Experimentally, InP (P63mc) has a band gap of 1.42 eV (nanostructure, 300 K, photoluminescence). Within HSE06@PBE, wurtzite InP is found to have a theoretical energy gap of 1.42 eV.

Within r²SCAN, a two-dimensional crystal of SeTeTi is found to have a theoretical energy gap of 0.49 eV.

Within PBEsol, O₆PbSrZr₂ (space group P4/mmm) (on the lattice of CaSrZr2O6) is found to have a theoretical energy gap of 3.12 eV.

Within HSE06, ordered ScAl₀.₅Ga₀.₅O₃ (space group R3) (-1.2% biaxial strain in the (0001) plane) is found to have a theoretical energy gap of 6.82 eV.